Calculated properties

Compound & Symmetry & Case & Theory & Remark & Result & expt. \\
\hline
BaAg$_{2}$AlSe$_{4}$ & I222 & - & PBEsol & - & density of states within about 0.2 eV of the Fermi energy 0.342 states/eV per atom; G$_{VRH}$ 18.07 GPa; Hill-averaged Young's modulus 48.19 GPa; Hill-averaged Poisson ratio 0.334; polycrystalline P-wave velocity 3.527 km/s; v$_{t}$ (polycrystal) 1.763 km/s & - \\
Ti$_{3}$TaIn$_{2}$C$_{2}$ & P3m1 & (11$\bar{2}$0) surface plane, thickness t = 7.8 Å & r²SCAN & - & density of states within about 0.2 eV of the Fermi energy 0.637 states/eV per atom & - \\
NbCo$_{3}$Al$_{2}$ & P4/mmm & (101) surface plane, thickness t = 10.6 Å & LDA & - & density of states within about 0.2 eV of the Fermi energy 0.718 states/eV per atom & - \\
Sc$_{6}$Al$_{2}$O & Fm$\bar{3}$m & (111) surface plane, thickness t = 5.1 Å & PBEsol & - & density of states within about 0.2 eV of the Fermi energy 1.294 states/eV per atom & - \\
VGa$_{3}$ & I4/mmm & - & r²SCAN & - & density of states within about 0.2 eV of the Fermi energy 0.193 states/eV per atom; mean Fermi velocity ⟨v$_{F}$⟩ 2.159 10⁵ m/s & - \\
TaPt$_{8}$ & I4/mmm & (001) surface plane, thickness t = 5.9 Å & SG4 & - & density of states within about 0.2 eV of the Fermi energy 0.950 states/eV per atom & - \\
Cr$_{3}$Ru & P4/mmm & (110) surface plane, thickness t = 4.0 Å & r²SCAN & doubtful & density of states within about 0.2 eV of the Fermi energy 0.839 states/eV per atom; spin polarization ratio near the Fermi energy 56.11 %; largest atomic spin magnetic moment 3.402 Bohr magnetons & - \\
Y3Ru2Ge4 & C2/m & (010) surface, 4.3 Å film & r²SCAN & - & density of states within about 0.2 eV of the Fermi energy 0.856 states/eV per atom & - \\
Ir$_{3}$Zn & P$\bar{6}$m2 & (11$\bar{2}$0) surface plane, thickness t = 8.2 Å & LDA & - & density of states within about 0.2 eV of the Fermi energy 1.090 states/eV per atom & - \\
YIrPtSi$_{2}$ & P4/nmm & (100) surface plane, thickness t = 10.2 Å & HSE12 & - & density of states within about 0.2 eV of the Fermi energy 0.261 states/eV per atom & - \\
Ca$_{2}$Ni$_{2}$Ge & C2/c & - & r2SCAN+rVV10 & - & density of states within about 0.2 eV of the Fermi energy 0.525 states/eV per atom & - \\
VRh$_{4}$Pt$_{4}$ & I4/mmm & - & HSE06 & - & density of states within about 0.2 eV of the Fermi energy 0.559 states/eV per atom & - \\
IrCo & P-6m2 & (11-20) surface, 5.3 Å film & r²SCAN & - & density of states within about 0.2 eV of the Fermi energy 1.072 states/eV per atom; spin polarization ratio near the Fermi energy -28.80 %; largest atomic spin magnetic moment 2.195 Bohr magnetons & - \\
Ta$_{2}$MoPd & P4/mmm & - & HSEsol & - & density of states within about 0.2 eV of the Fermi energy 0.685 states/eV per atom; mean Fermi velocity ⟨v$_{F}$⟩ 4.886 10⁵ m/s & - \\
Sc$_{3}$C & R$\bar{3}$m & (11$\bar{2}$0) surface plane, thickness t = 6.5 Å & r2SCAN+rVV10 & - & density of states within about 0.2 eV of the Fermi energy 0.947 states/eV per atom & - \\
Sr$_{4}$ZnIn & - & (110)-oriented film, ~8 Å thick, outermost In replaced by Cd & HSE12+SOC & - & density of states within about 0.2 eV of the Fermi energy 0.749 states/eV per atom & - \\
Nb$_{2}$WMo$_{8}$ & C2/m & (100) surface plane, thickness t = 7.8 Å & HSE06 & - & density of states within about 0.2 eV of the Fermi energy 0.741 states/eV per atom & - \\
MoCr$_{8}$ & I4/mmm & (101) surface plane, thickness t = 10.8 Å & LDA & - & density of states within about 0.2 eV of the Fermi energy 0.984 states/eV per atom & - \\
HfNi$_{2}$Cu & I4/mmm & (100) surface plane, thickness t = 5.6 Å & HISS+SOC & - & density of states within about 0.2 eV of the Fermi energy 0.616 states/eV per atom & - \\
Nb$_{5}$In & P4/mmm & (101) surface plane, thickness t = 9.6 Å & HSE06 & - & density of states within about 0.2 eV of the Fermi energy 0.508 states/eV per atom & - \\
α-cobalt & P6$_{3}$/mmc & - & HSE06 & doubtful: the cells may be in different spin or electronic states, so their differences needn't come from the stated change & density of states within about 0.2 eV of the Fermi energy 0.507 states/eV per atom; spin polarization ratio near the Fermi energy -62.67 %; largest atomic spin magnetic moment 1.988 Bohr magnetons & ordered moment 1.71 μB (powder, for Co) \\
Ba$_{8}$Ca & I4/mmm & (100) surface plane, thickness t = 12.8 Å & r²SCAN & doubtful: the cells may differ in a second way, such as a distortion that only some of them made, so their differences needn't come from the stated change & density of states within about 0.2 eV of the Fermi energy 1.734 states/eV per atom & - \\
Ru2Co & P-3m1 & - & HSE06 & - & density of states within about 0.2 eV of the Fermi energy 0.532 states/eV per atom; spin polarization ratio near the Fermi energy -0.03 %; largest atomic spin magnetic moment 2.123 Bohr magnetons & - \\
Sr2Zr2Sb2OF2 & I4/mmm & (100) surface, 6.5 Å film & HSE06 & - & density of states within about 0.2 eV of the Fermi energy 0.259 states/eV per atom & - \\